Computed values

Task: estimate the MACE-MPA-0 (machine-learned potential) result for NaCl-type thulium antimonide.
Answer: atomic volume 28.9 Å3/atom
When it is measured, the volume is 29.65 Å³/atom (diffraction).